Computed values

Compound, Symmetry, experiment, Method, Volume [Å³/atom]
AuCu, Pm-3m, AuCu (P4/mmm): volume = 14.39 Å³/atom (diffraction), HSE06, 15